## Ba2P2S6 (barium hexathiohypodiphosphate) (#14)
r2SCAN+rVV10 results
calculated bandgap energy: 3.55 eV
expt.: band gap = 4.3 eV (powder, 295 K, UV-vis diffuse reflectance)

## K3SbTe3 (P213)
HSEsol results
calculated bandgap energy: 2.43 eV